Relaxed structures from a DFT study of Mo on Si's site in ZrSiO4 (I41/amd)

They can include metastable forms and reference structures, such as a clean host or a free molecule. Learned potentials proposed many of the starting structures, and made any amorphous part.

A periodic cell (MoO64Si15Zr16, charge -2, atomic moments summing to 1.9 μB), relaxed in r2SCAN with forces of up to 0.19 eV/Å left:
96
Lattice="6.6226 -6.6226 5.988 6.6226 6.6226 5.988 -6.6226 -6.6226 5.988" pbc="T T T"
O 1.21 -1.672 2.744
O -1.227 -1.613 2.668
Si -0.045 -1.658 3.782
O 1.295 0.769 3.828
Zr 3.154 1.611 3.793
O 3.287 -2.916 4.203
O 3.467 -0.503 4.152
O -0.01 -2.928 4.805
O -0.34 -0.582 4.968
Si 3.283 -1.668 5.24
Zr -0.009 -4.979 5.257
O -4.524 -4.977 5.604
O 2.073 -4.981 5.694
O 4.498 -5.011 5.66
O -2.1 -4.933 5.707
O 4.525 1.677 5.705
O 2.069 1.844 5.798
O 2.032 -1.614 6.277
O 4.462 -1.635 6.343
Zr 6.559 -1.596 6.646
Si -3.357 -5.003 6.727
Si 3.308 -4.962 6.755
Zr -0.06 -1.69 6.769
Si 3.322 1.714 6.781
Zr 6.627 5.124 6.773
O 6.48 -3.563 6.914
O 6.809 -6.108 7.13
O -0.013 -6.193 7.166
O 0.001 -3.763 7.167
O 6.599 0.487 7.167
O 6.608 2.941 7.195
O -3.317 -6.227 7.778
O 3.317 -6.173 7.832
O -3.623 -3.795 7.79
O 3.308 -3.722 7.797
O 3.283 0.466 7.828
O 3.382 2.914 7.872
Zr 3.314 -8.251 8.245
Zr 3.279 -1.638 8.239
Si 6.604 1.705 8.237
Zr -3.326 -8.288 8.256
Si -0.011 -4.977 8.259
Mo 7.216 -4.562 8.461
O -1.223 -8.254 8.588
O 1.22 -8.214 8.632
O 7.789 -1.728 8.637
O -1.256 -1.668 8.679
O 1.193 -1.648 8.671
O 5.345 -1.602 8.677
O 1.223 -4.956 9.31
O -1.25 -4.929 9.294
O 7.824 1.646 9.317
O 5.394 1.652 9.331
O 5.426 -4.935 9.421
Si -0.022 -8.214 9.673
Zr 3.415 -4.957 9.747
Si 6.576 -1.663 9.718
Si -0.027 -1.633 9.746
Zr 3.293 1.669 9.736
Zr 9.916 1.643 9.751
O 9.931 -2.855 10.139
O 3.289 -9.483 10.169
O 3.327 -7.058 10.184
O 3.28 -2.864 10.151
O 3.284 -0.425 10.176
O 9.882 -0.439 10.158
O -0.035 -9.453 10.681
O 6.663 -2.925 10.733
O -0.049 -7.008 10.759
O -0.008 -2.836 10.821
O 6.618 -0.46 10.804
O -0.03 -0.395 10.787
Si 3.279 -8.278 11.25
Zr 6.59 -5.086 11.234
Zr -0.031 -4.899 11.224
Si 3.293 -1.659 11.233
Si 9.928 -1.659 11.23
Zr -0.029 -11.534 11.275
O 2.046 -4.952 11.676
O 4.485 -4.994 11.72
O 2.04 -8.219 12.282
O 2.094 -1.665 12.325
O 4.534 -1.688 12.269
O 8.714 -1.667 12.307
O 11.146 -1.612 12.301
O 4.442 -8.405 12.385
Zr 6.621 -1.68 12.703
Si 3.249 -4.977 12.751
O 6.608 -6.214 13.209
O 6.57 -3.736 13.169
O 3.254 -6.206 13.818
O 3.278 -3.76 13.827
Zr 3.261 -8.29 14.241
Si 6.599 -4.955 14.236
O 5.367 -4.971 15.294
O 7.836 -4.923 15.28

A periodic cell (MoO64Si15Zr16, charge -3, atomic moments summing to 1 μB), relaxed in r2SCAN with forces of up to 0.31 eV/Å left:
96
Lattice="6.6226 -6.6226 5.988 6.6226 6.6226 5.988 -6.6226 -6.6226 5.988" pbc="T T T"
O -1.299 -1.654 2.737
O 1.133 -1.352 2.662
Si -0.041 -1.655 3.751
Zr 3.355 1.668 3.802
O 3.064 -2.778 4.034
O 3.348 -0.411 4.195
O 0.056 -2.912 4.768
O -0.002 -0.493 4.88
Si 3.293 -1.672 5.208
Zr 0.119 -5.007 5.255
O 4.427 -4.356 5.382
O 2.233 -5.136 5.704
O -4.492 -4.977 5.693
O -2.029 -4.988 5.67
O 4.567 1.674 5.701
O 2.125 1.649 5.752
O 2.11 -1.71 6.321
O 4.529 -1.685 6.259
O 5.251 -6.033 6.674
Si 3.667 -5.122 6.692
Si -3.255 -4.947 6.733
Zr 0.018 -1.67 6.739
Zr 6.631 -1.735 6.71
Zr 6.481 5.253 6.746
Si 3.355 1.622 6.785
O 0.068 -3.776 7.138
O 6.649 -3.731 7.074
O 0.016 -6.212 7.168
O 6.644 0.435 7.167
O 6.671 2.92 7.189
O -3.318 -6.169 7.807
O 3.523 -3.862 7.8
O -3.245 -3.727 7.8
O 3.372 0.372 7.817
O 3.164 -6.258 7.856
O 3.317 2.825 7.87
Mo 6.865 -5.52 7.957
Zr -3.378 -8.248 8.202
Si 0.056 -4.983 8.238
Zr 3.342 -1.756 8.205
Si 6.629 1.675 8.22
Zr 3.249 -8.298 8.252
O -1.272 -8.266 8.65
O 1.17 -8.28 8.625
O -1.189 -1.66 8.629
O 1.248 -1.707 8.642
O 5.409 -1.668 8.636
O 7.863 -1.66 8.686
O -1.184 -4.97 9.28
O 1.261 -4.945 9.308
O 5.42 1.644 9.312
O 7.844 1.624 9.322
O 5.439 -5.204 9.361
O 7.999 -4.97 9.467
Si -0.036 -8.229 9.71
Zr 3.405 -5.027 9.696
Si 0.026 -1.677 9.718
Si 6.617 -1.681 9.715
Zr 9.94 1.711 9.719
Zr 3.315 1.615 9.753
O 3.31 -2.905 10.147
O 9.929 -2.858 10.134
O 3.307 -0.474 10.144
O 3.283 -9.534 10.182
O 3.264 -7.101 10.186
O 10.016 -0.431 10.185
O -0.02 -2.906 10.746
O 0.04 -0.44 10.75
O 0.035 -9.445 10.751
O -0.004 -7.013 10.774
O 6.569 -2.895 10.783
O 6.598 -0.462 10.795
Si 3.305 -8.315 11.245
Zr 6.661 -4.992 11.166
Si 3.267 -1.683 11.22
Si 9.893 -1.671 11.23
Zr -0.101 -11.549 11.295
Zr 0.049 -4.927 11.251
O 2.122 -4.979 11.644
O 4.568 -4.98 11.684
O 2.108 -8.295 12.332
O 4.55 -8.314 12.285
O 11.046 -1.833 12.343
O 4.497 -1.672 12.287
O 8.639 -1.687 12.254
O 2.06 -1.64 12.302
Si 3.329 -4.978 12.718
Zr 6.582 -1.687 12.713
O 6.693 -6.217 13.144
O 6.633 -3.757 13.142
O 3.301 -6.208 13.776
O 3.284 -3.738 13.768
Zr 3.325 -8.275 14.231
Si 6.65 -4.99 14.209
O 5.37 -5.026 15.184
O 7.862 -4.973 15.282

A periodic cell (MoO64Si15Zr16, charge -4), relaxed in r2SCAN with forces of up to 0.33 eV/Å left:
96
Lattice="6.6226 -6.6226 5.988 6.6226 6.6226 5.988 -6.6226 -6.6226 5.988" pbc="T T T"
O 1.145 -1.833 2.643
O -1.288 -1.621 2.699
O 1.801 0.602 2.67
Si -0.035 -1.653 3.736
Zr 3.116 1.703 3.712
O 3.281 -2.832 4.187
O 3.406 -0.403 4.208
O -0.044 -2.831 4.839
O 0.056 -0.401 4.781
Si 3.322 -1.621 5.248
Zr -0.009 -5.041 5.269
O -2.089 -4.753 5.572
O -4.482 -5.072 5.684
O 2.086 -4.906 5.685
O 4.501 -4.873 5.665
O 2.03 1.659 5.656
O 4.49 1.693 5.72
O 2.109 -1.625 6.321
O 4.532 -1.646 6.326
Si -3.219 -4.949 6.713
Zr 0.015 -1.636 6.708
Zr 6.626 -1.64 6.694
Si 3.244 1.666 6.733
Zr 6.575 5.038 6.703
Si 3.304 -4.939 6.754
O 6.415 -6.247 6.969
O 6.772 -3.711 6.995
O -0.023 -3.677 7.197
O 6.583 0.423 7.182
O 6.562 2.867 7.153
O 0.017 -6.101 7.284
O -2.752 -6.183 7.623
O 3.267 -6.18 7.788
O -3.338 -3.712 7.757
O 3.301 -3.739 7.842
O 3.281 0.439 7.806
O 3.224 2.886 7.812
Zr 3.257 -8.251 8.216
Zr -3.395 -8.082 8.237
Si 6.591 1.657 8.234
Si -0.05 -4.863 8.302
Zr 3.399 -1.66 8.258
Mo 6.928 -4.915 8.521
O 5.465 -1.938 8.617
O -1.222 -1.664 8.63
O 1.25 -1.672 8.642
O 7.867 -1.66 8.638
O -1.277 -8.247 8.653
O 1.198 -8.206 8.658
O 5.351 1.681 9.261
O 7.806 1.671 9.311
O 1.185 -4.886 9.352
O -1.258 -4.805 9.377
Si 6.804 -2.715 9.366
O 5.261 -5.135 9.488
Si -0.047 -8.236 9.693
Si 0.011 -1.659 9.684
Zr 3.304 1.68 9.732
Zr 3.284 -4.951 9.79
Zr 9.896 1.731 9.753
O 3.25 -9.467 10.147
O 9.882 -2.791 10.123
O 3.4 -0.424 10.146
O 3.246 -7.036 10.155
O 3.256 -2.849 10.182
O 9.945 -0.365 10.18
O -0.018 -9.462 10.746
O -0.012 -0.413 10.688
O -0.044 -7.018 10.78
O 0.004 -2.833 10.807
O 6.54 -2.788 10.972
O 6.523 -0.325 10.979
Si 3.297 -8.249 11.215
Zr -0.09 -4.923 11.243
Si 3.304 -1.624 11.239
Si 9.889 -1.606 11.218
Zr -0.012 -11.604 11.269
Zr 6.479 -4.895 11.307
O 1.996 -4.943 11.709
O 4.412 -4.924 11.763
O 2.09 -8.219 12.284
O 4.522 -8.21 12.274
O 4.47 -1.748 12.333
O 11.104 -1.681 12.289
O 8.687 -1.616 12.3
O 2.063 -1.511 12.282
Zr 6.554 -1.514 12.669
Si 3.189 -4.895 12.799
O 6.601 -6.181 13.206
O 6.616 -3.7 13.224
O 3.236 -6.137 13.841
O 3.205 -3.67 13.85
Zr 3.286 -8.24 14.216
Si 6.6 -4.933 14.256
O 7.831 -4.962 15.319
O 5.361 -4.94 15.303

A periodic cell (MoO64Si15Zr16, charge -2, atomic moments summing to 1.9 μB), relaxed in r2SCAN with forces of up to 0.12 eV/Å left:
96
Lattice="6.6226 -6.6226 5.988 6.6226 6.6226 5.988 -6.6226 -6.6226 5.988" pbc="T T T"
O 1.282 -1.795 2.615
O -1.11 -1.433 2.661
Si 0.147 -1.296 3.769
O 1.051 0.338 3.759
Zr 3.109 1.517 3.764
O 3.474 -0.535 4.126
O 3.334 -2.945 4.198
O 0.147 -2.727 4.768
Zr 0.025 -4.848 5.217
Si 3.319 -1.698 5.23
O -4.491 -4.981 5.582
O 2.102 -4.986 5.666
O 4.535 -5.021 5.668
O -2.073 -4.895 5.713
O 4.507 1.636 5.659
O 2.063 1.69 5.708
O 4.507 -1.663 6.325
O 2.079 -1.58 6.275
Si -3.338 -5.012 6.72
Si 3.325 -4.971 6.741
Zr -0.059 -1.662 6.741
Zr 6.598 -1.598 6.661
Si 3.311 1.681 6.739
Zr 6.672 5.056 6.752
O 6.591 -3.593 6.96
O 0 -6.166 7.14
O 6.858 -6.145 7.075
O 0.026 -3.741 7.135
O 6.579 2.915 7.14
O 6.598 0.482 7.166
O -3.319 -6.254 7.757
O 3.323 -6.171 7.832
O -3.689 -3.859 7.83
O 3.312 -3.73 7.781
O 3.309 0.467 7.822
O 3.354 2.905 7.806
Zr -3.297 -8.336 8.209
Zr 3.401 -8.244 8.246
Si -0.027 -4.958 8.228
Zr 3.301 -1.642 8.217
Si 6.62 1.716 8.22
Mo 7.134 -4.724 8.445
O -1.177 -8.263 8.584
O 1.274 -8.204 8.635
O 7.812 -1.676 8.64
O -1.239 -1.677 8.669
O 1.225 -1.648 8.662
O 5.377 -1.601 8.656
O -1.281 -4.909 9.254
O 1.201 -4.946 9.296
O 5.418 1.726 9.323
O 7.849 1.673 9.286
O 5.42 -4.916 9.415
Si 0.026 -8.224 9.669
Zr 3.371 -4.958 9.741
Si -0.003 -1.636 9.724
Si 6.597 -1.615 9.723
Zr 9.944 1.618 9.737
Zr 3.317 1.672 9.721
O 3.345 -9.478 10.126
O 3.313 -2.863 10.117
O 9.927 -2.908 10.145
O 9.933 -0.47 10.149
O 3.346 -7.055 10.202
O 3.343 -0.419 10.156
O 0.002 -9.456 10.7
O -0.03 -7.013 10.755
O 6.645 -2.867 10.755
O 0.003 -2.849 10.794
O -0.003 -0.4 10.764
O 6.635 -0.388 10.785
O 6.047 -7.14 11.077
Si 3.313 -8.299 11.245
Zr -0.049 -4.913 11.195
Si 3.34 -1.661 11.201
Si 9.957 -1.694 11.222
Zr 0.005 -11.548 11.251
Zr 6.567 -5.075 11.252
O 2.047 -4.968 11.659
O 4.478 -4.934 11.696
O 2.056 -8.24 12.263
O 2.126 -1.695 12.263
O 4.561 -1.69 12.261
O 8.747 -1.66 12.298
O 11.178 -1.65 12.296
O 4.425 -8.528 12.415
Si 3.254 -5 12.737
Zr 6.659 -1.638 12.691
O 6.648 -6.196 13.234
O 6.619 -3.725 13.154
O 3.286 -6.239 13.791
O 3.3 -3.795 13.82
Zr 3.27 -8.337 14.241
Si 6.628 -4.929 14.234
O 5.397 -4.954 15.293
O 7.86 -4.902 15.285

A periodic cell (MoO168Si41Zr42, charge +2), relaxed in r2SCAN:
252
Lattice="-13.2452 0 5.988 -6.6226 -13.2452 0 3.3113 3.3113 14.9701" pbc="T T T"
O -4.542 -8.268 0.317
Si -3.309 -4.966 0.745
O -6.632 -12.914 1.117
O -6.629 -10.263 1.115
O -9.926 -12.802 1.833
O -3.317 -6.186 1.819
O -3.302 -3.747 1.82
Mo -6.626 -11.588 2.245
Zr -3.316 -1.663 2.248
Si -6.621 -4.915 2.255
O -7.839 -8.287 2.658
O -5.411 -8.286 2.657
O -5.399 -1.637 2.677
O -1.212 -1.647 2.661
O -12.084 -11.589 3.323
O -7.839 -4.953 3.322
O -5.401 -4.95 3.32
O -7.949 -11.589 3.374
Si -6.625 -8.284 3.74
Zr -9.933 -4.967 3.743
Zr -3.31 -4.965 3.744
Si -6.622 -1.649 3.747
Zr -10.087 -11.588 3.778
O -9.943 -9.508 4.172
O -9.93 -7.067 4.163
O -3.321 -7.065 4.16
O -9.929 -2.874 4.166
O -3.302 -2.866 4.164
O -3.317 -0.425 4.174
O -6.623 -9.552 4.772
O -13.257 -9.521 4.814
O -13.248 -7.087 4.813
O -6.624 -7.079 4.821
O -6.62 -2.871 4.817
O -6.629 -0.43 4.821
O 0.002 -0.383 4.775
Si -9.935 -8.282 5.241
Zr -13.244 -5.022 5.222
Zr -6.623 -4.961 5.238
Si -9.934 -1.655 5.238
Si -3.307 -1.652 5.243
Zr -13.294 -11.599 5.26
Zr -6.621 -11.591 5.397
O -17.848 -11.59 5.707
O -15.38 -11.592 5.662
O -11.182 -11.589 5.682
O -8.729 -11.586 5.681
O -11.157 -4.976 5.662
O -8.715 -4.971 5.662
O -4.532 -4.964 5.658
O -2.091 -4.96 5.657
O -15.346 -8.294 6.314
O -11.154 -8.285 6.313
O -8.707 -8.292 6.306
O -4.542 -8.293 6.302
O -11.16 -1.666 6.308
O -4.527 -1.654 6.314
O -8.719 -1.647 6.316
O -2.08 -1.64 6.308
Si -16.585 -11.591 6.744
Zr -13.247 -8.299 6.737
Zr -6.627 -8.254 6.748
Si -9.935 -4.972 6.734
Si -3.311 -4.961 6.73
Zr -13.24 -1.812 6.706
Zr -6.62 -1.664 6.739
Si -9.948 -11.587 6.752
O -13.248 -10.383 7.164
O -6.617 -10.375 7.191
O -13.248 -6.224 7.161
O -6.623 -6.185 7.158
O -13.243 -3.806 7.161
O -6.626 -3.75 7.156
O -6.625 0.43 7.165
O 0.007 0.442 7.192
O -16.581 -10.377 7.822
O -9.936 -10.367 7.817
O -9.932 -6.19 7.807
O -3.314 -6.183 7.796
O -9.941 -3.75 7.806
O -3.309 -3.742 7.803
O -9.955 0.439 7.823
O -3.313 0.437 7.815
Si -13.202 -11.599 8.233
Zr -16.55 -8.269 8.231
Zr -9.94 -8.275 8.236
Zr -3.31 -8.274 8.213
Si -13.245 -5.021 8.244
Si -6.625 -4.965 8.233
Zr -9.922 -1.668 8.235
Zr -3.311 -1.652 8.236
Si 0.013 1.656 8.28
O -12.03 -1.647 8.647
O -14.468 -8.297 8.661
O -12.029 -8.292 8.658
O -7.842 -8.276 8.654
O -5.406 -8.276 8.653
O -7.84 -1.653 8.66
O -5.402 -1.654 8.656
O -1.213 -1.655 8.656
O -14.416 -11.594 9.313
O -11.996 -11.593 9.309
O -14.465 -4.985 9.307
O -12.026 -4.985 9.309
O -7.844 -4.965 9.303
O -5.404 -4.964 9.301
O -1.212 1.656 9.326
O 1.239 1.656 9.325
O -18.547 -11.592 9.364
Zr -9.918 -11.584 9.739
Si -13.246 -8.289 9.733
Si -6.625 -8.277 9.729
Zr -9.931 -4.967 9.731
Zr -3.312 -4.951 9.716
Si -13.242 -1.651 9.732
Si -6.619 -1.652 9.733
Si 0.004 -1.656 9.733
Zr -16.406 -11.592 9.769
O -3.318 -7.049 10.129
O -16.551 -9.509 10.159
O -9.93 -9.494 10.158
O -9.937 -7.056 10.153
O -9.94 -2.869 10.151
O -3.31 -2.864 10.152
O -9.922 -0.429 10.161
O -3.302 -0.426 10.154
O -13.242 -9.507 10.808
O -6.623 -9.496 10.804
O -13.248 -7.066 10.802
O -6.627 -7.058 10.803
O -13.242 -2.857 10.811
O -6.621 -2.871 10.805
O -6.617 -0.43 10.804
O 0.009 -0.435 10.805
Si -16.561 -8.28 11.224
Si -9.94 -8.272 11.226
Si -3.323 -8.276 11.174
Zr -13.243 -4.975 11.227
Zr -6.624 -4.96 11.223
Si -9.933 -1.655 11.231
Si -3.307 -1.645 11.224
Zr 0.014 1.653 11.245
Zr -6.571 1.653 11.25
O -11.154 -4.963 11.65
O -8.713 -4.966 11.649
O -4.533 -4.951 11.639
O -2.092 -4.952 11.639
O -17.756 -11.595 11.672
O -15.305 -11.594 11.667
O 2.103 1.641 11.651
O -4.506 1.669 11.659
O -2.071 1.673 11.661
O -15.342 -8.277 12.296
O -11.154 -8.273 12.303
O -8.717 -8.271 12.299
O -4.535 -8.277 12.265
O -8.714 -1.657 12.303
O -11.159 -1.642 12.296
O -4.526 -1.636 12.299
O -2.088 -1.639 12.299
Zr -13.246 -8.278 12.723
Zr -6.652 -8.274 12.71
Si -9.932 -4.963 12.72
Si -3.313 -4.944 12.704
Zr -13.242 -1.681 12.74
Zr -6.62 -1.657 12.725
Zr 0.003 -1.659 12.724
Si -9.91 1.651 12.739
Si -3.287 1.68 12.731
O -13.246 -6.186 13.142
O -13.244 -3.749 13.146
O -6.62 -3.749 13.145
O -13.226 -10.37 13.153
O -6.598 -10.359 13.159
O -6.608 -6.194 13.152
O -6.599 0.437 13.152
O 0.008 0.44 13.152
O -16.539 -10.372 13.799
O -9.917 -10.349 13.802
O -9.929 -6.182 13.794
O -3.315 -6.168 13.772
O -9.934 -3.745 13.793
O -3.31 -3.716 13.78
O -9.914 0.431 13.806
O -3.296 0.461 13.8
Zr -3.325 -8.276 14.061
Zr -9.942 -8.264 14.22
Si -13.245 -4.971 14.22
Si -6.62 -4.967 14.217
Zr -9.925 -1.663 14.223
Zr -3.308 -1.602 14.203
Si -6.606 1.656 14.226
Si 0.011 1.659 14.225
O -14.469 -8.279 14.638
O -12.028 -8.273 14.646
O -7.826 -8.274 14.638
O -12.023 -1.658 14.645
O -7.834 -1.658 14.645
O -5.392 -1.651 14.646
O -1.219 -1.648 14.644
O -5.354 -8.276 14.687
O -14.466 -4.967 15.288
O -12.026 -4.968 15.291
O -7.835 -4.972 15.295
O -5.394 -4.958 15.287
O 1.236 1.645 15.293
O -7.827 1.652 15.295
O -5.39 1.661 15.3
O -1.206 1.67 15.301
Si -13.252 -8.278 15.713
Si -6.621 -8.276 15.72
Zr -9.936 -4.963 15.711
Zr -3.313 -4.811 15.681
Si -6.614 -1.654 15.717
Zr -9.911 1.641 15.719
Zr -3.305 1.678 15.723
O -16.56 -9.505 16.122
O -9.948 -9.487 16.143
O -9.949 -7.052 16.141
O -9.931 -2.883 16.139
O -3.309 -2.818 16.141
O -9.928 -0.446 16.145
O -3.307 -0.399 16.146
O -13.255 -9.496 16.79
O -13.258 -7.061 16.79
O -6.617 -7.063 16.803
O -13.246 -2.875 16.793
O -6.61 -2.875 16.79
O -6.618 -0.438 16.794
Si -9.983 -8.27 17.206
Zr -13.247 -4.964 17.209
Zr -6.634 -4.956 17.214
Si -9.931 -1.668 17.214
Zr -6.611 1.652 17.214
O -11.159 -4.982 17.637
O -8.717 -4.985 17.64
O -8.703 1.641 17.634
O -4.528 1.67 17.646
O -15.356 -8.277 18.253
O -11.189 -8.277 18.288
O -11.149 -1.674 18.288
O -8.712 -1.678 18.287
Zr -13.251 -8.278 18.695
Si -9.94 -4.992 18.707
Si -9.922 1.633 18.703
O -13.269 -6.198 19.14
O -13.244 -3.752 19.134
O -6.641 2.884 19.143
O -9.924 0.404 19.774
O -9.928 2.858 19.767
Si -13.251 -4.971 20.205
O -12.021 -1.662 20.633

A periodic cell (MoO168Si41Zr42, atomic moments summing to 1.8 μB), relaxed in r2SCAN:
252
Lattice="-13.2452 0 5.988 -6.6226 -13.2452 0 3.3113 3.3113 14.9701" pbc="T T T"
O -4.528 -8.253 0.31
Si -3.309 -4.966 0.747
O -6.628 -12.903 0.94
O -6.627 -10.275 0.935
O -9.906 -12.805 1.832
O -3.312 -6.186 1.819
O -3.306 -3.746 1.82
Mo -6.629 -11.588 2.241
Si -6.62 -4.948 2.244
Zr -3.303 -1.65 2.246
O -7.839 -8.306 2.658
O -5.407 -8.305 2.657
O -5.395 -1.646 2.672
O -1.214 -1.628 2.66
O -12.052 -11.589 3.326
O -7.838 -4.957 3.316
O -5.4 -4.954 3.314
O -7.937 -11.589 3.554
Si -6.623 -8.284 3.736
Zr -9.93 -4.969 3.74
Zr -3.31 -4.965 3.739
Si -6.614 -1.651 3.745
Zr -9.99 -11.588 3.809
O -9.957 -9.494 4.181
O -9.925 -7.058 4.17
O -3.322 -7.056 4.166
O -9.918 -2.878 4.161
O -3.3 -2.874 4.167
O -3.333 -0.437 4.18
O -13.25 -9.509 4.817
O -6.624 -9.49 4.831
O -13.243 -7.074 4.814
O -6.623 -7.056 4.801
O -6.616 -2.872 4.814
O -6.623 -0.434 4.82
O 0 -0.443 4.832
Si -9.939 -8.273 5.247
Zr -13.243 -4.994 5.234
Zr -6.623 -4.964 5.233
Si -9.926 -1.659 5.234
Si -3.313 -1.659 5.245
Zr -13.268 -11.594 5.253
Zr -6.625 -11.589 5.339
O -17.78 -11.59 5.647
O -15.347 -11.591 5.679
O -11.184 -11.586 5.695
O -11.153 -4.972 5.662
O -8.714 -4.964 5.663
O -4.532 -4.961 5.658
O -2.09 -4.963 5.658
O -8.741 -11.585 5.76
O -15.337 -8.29 6.31
O -11.157 -8.27 6.32
O -8.719 -8.276 6.32
O -4.53 -8.279 6.315
O -11.148 -1.679 6.3
O -4.532 -1.663 6.317
O -2.093 -1.653 6.317
O -8.711 -1.647 6.311
Si -16.575 -11.59 6.743
Zr -13.247 -8.292 6.741
Zr -6.626 -8.271 6.738
Si -9.934 -4.964 6.735
Si -3.311 -4.963 6.728
Zr -13.241 -1.712 6.673
Zr -6.623 -1.657 6.741
Si -9.975 -11.584 6.785
O -13.249 -10.375 7.173
O -6.627 -10.363 7.192
O -13.247 -6.207 7.161
O -6.629 -6.185 7.151
O -13.243 -3.775 7.157
O -6.631 -3.747 7.154
O -6.626 0.432 7.172
O -0.003 0.431 7.192
O -16.596 -10.374 7.82
O -9.975 -10.36 7.848
O -9.935 -6.182 7.81
O -3.311 -6.182 7.798
O -9.936 -3.744 7.808
O -3.312 -3.744 7.802
O -9.971 0.439 7.82
O -3.352 0.436 7.845
Si -13.237 -11.594 8.243
Zr -16.562 -8.281 8.232
Zr -9.939 -8.271 8.244
Zr -3.31 -8.274 8.229
Si -13.245 -4.988 8.233
Si -6.629 -4.966 8.225
Zr -9.936 -1.652 8.233
Zr -3.313 -1.651 8.239
Si 0.002 1.657 8.258
O -12.028 -1.628 8.647
O -14.47 -8.287 8.661
O -12.03 -8.281 8.665
O -7.846 -8.272 8.659
O -5.405 -8.273 8.657
O -7.846 -1.655 8.658
O -5.407 -1.657 8.66
O -1.218 -1.658 8.658
O -14.451 -11.591 9.317
O -12.023 -11.589 9.321
O -14.465 -4.981 9.303
O -12.026 -4.982 9.304
O -7.846 -4.966 9.3
O -5.408 -4.966 9.291
O -1.222 1.656 9.319
O 1.23 1.657 9.31
O -18.563 -11.592 9.54
Si -13.251 -8.283 9.734
Si -6.625 -8.277 9.729
Zr -9.936 -4.964 9.729
Zr -3.311 -4.952 9.706
Si -13.243 -1.65 9.726
Si -6.627 -1.653 9.731
Si 0.002 -1.656 9.729
Zr -16.509 -11.59 9.796
Zr -9.935 -11.582 9.752
O -3.313 -7.049 10.138
O -3.312 -2.86 10.142
O -16.538 -9.495 10.166
O -9.931 -9.49 10.169
O -9.936 -7.053 10.159
O -9.943 -2.877 10.155
O -9.912 -0.44 10.167
O -3.308 -0.427 10.162
O -13.245 -9.5 10.81
O -6.627 -9.497 10.801
O -13.251 -7.062 10.804
O -6.629 -7.055 10.799
O -13.244 -2.878 10.79
O -6.63 -2.873 10.8
O -6.622 -0.435 10.805
O 0.002 -0.437 10.801
Si -16.555 -8.272 11.229
Si -9.936 -8.269 11.235
Si -3.317 -8.273 11.199
Zr -13.244 -4.97 11.222
Zr -6.627 -4.963 11.217
Si -9.93 -1.661 11.233
Si -3.309 -1.65 11.226
Zr -6.605 1.655 11.239
Zr 0.004 1.654 11.228
O -8.717 -4.966 11.648
O -4.536 -4.92 11.611
O -2.086 -4.921 11.611
O -17.752 -11.594 11.747
O -15.308 -11.594 11.679
O -11.155 -4.968 11.651
O -4.522 1.664 11.662
O -2.084 1.665 11.661
O -15.337 -8.267 12.303
O -11.155 -8.269 12.306
O -8.716 -8.268 12.307
O -4.542 -8.272 12.266
O -11.149 -1.657 12.306
O -8.71 -1.667 12.305
O -4.529 -1.646 12.296
O -2.088 -1.648 12.296
Zr -13.245 -8.279 12.727
Zr -6.633 -8.276 12.721
Si -9.934 -4.969 12.721
Si -3.311 -4.923 12.673
Zr -13.243 -1.663 12.727
Zr -6.619 -1.657 12.725
Zr 0.003 -1.657 12.719
Si -3.301 1.668 12.732
Si -9.893 1.651 12.769
O -6.615 -10.371 13.145
O -13.238 -6.187 13.142
O -6.622 -6.183 13.141
O -13.239 -3.748 13.14
O -6.63 -3.747 13.14
O -0.004 0.434 13.144
O -13.225 -10.369 13.156
O -6.602 0.434 13.155
O -3.312 -6.159 13.697
O -16.509 -10.367 13.826
O -9.927 -10.358 13.801
O -9.933 -6.188 13.796
O -9.931 -3.753 13.796
O -3.31 -3.717 13.766
O -9.887 0.425 13.829
O -3.303 0.447 13.799
Zr -3.318 -8.277 14.119
Zr -9.937 -8.273 14.228
Si -13.239 -4.968 14.214
Si -6.627 -4.964 14.214
Zr -9.927 -1.668 14.227
Zr -3.307 -1.632 14.214
Si -6.604 1.655 14.225
Si 0.001 1.653 14.217
O -14.464 -8.274 14.643
O -12.026 -8.275 14.648
O -5.413 -8.277 14.629
O -12.022 -1.662 14.646
O -7.834 -1.668 14.647
O -5.395 -1.657 14.645
O -1.216 -1.649 14.643
O -7.847 -8.275 14.66
O -14.461 -4.965 15.278
O -12.022 -4.967 15.289
O -7.842 -4.977 15.292
O -5.406 -4.945 15.28
O 1.222 1.631 15.283
O -7.82 1.652 15.298
O -5.386 1.656 15.298
O -1.215 1.668 15.293
Si -13.247 -8.278 15.717
Si -6.619 -8.278 15.724
Zr -9.931 -4.972 15.717
Zr -3.312 -4.91 15.651
Si -6.614 -1.662 15.718
Zr -9.915 1.641 15.719
Zr -3.301 1.668 15.723
O -16.558 -9.502 16.137
O -9.945 -9.493 16.15
O -9.947 -7.058 16.148
O -9.929 -2.89 16.141
O -3.308 -2.848 16.137
O -9.928 -0.457 16.141
O -3.307 -0.417 16.145
O -13.245 -9.498 16.788
O -13.247 -7.057 16.787
O -6.595 -7.062 16.803
O -13.241 -2.876 16.787
O -6.613 -2.881 16.792
O -6.612 -0.442 16.789
Si -9.953 -8.275 17.221
Zr -13.241 -4.965 17.205
Zr -6.619 -4.972 17.216
Si -9.93 -1.673 17.215
Zr -6.607 1.651 17.21
O -11.15 -4.975 17.639
O -8.711 -4.978 17.641
O -11.151 1.608 17.612
O -8.699 1.608 17.61
O -4.521 1.662 17.643
O -15.337 -8.273 18.253
O -11.172 -8.278 18.293
O -11.15 -1.677 18.286
O -8.709 -1.679 18.285
Zr -13.251 -8.278 18.709
Si -9.932 -4.981 18.711
Si -9.925 1.611 18.671
O -13.25 -6.185 19.13
O -13.234 -3.747 19.129
O -6.623 2.872 19.132
O -9.928 2.849 19.691
O -9.926 0.402 19.76
Si -13.241 -4.965 20.203
O -12.023 -1.663 20.632
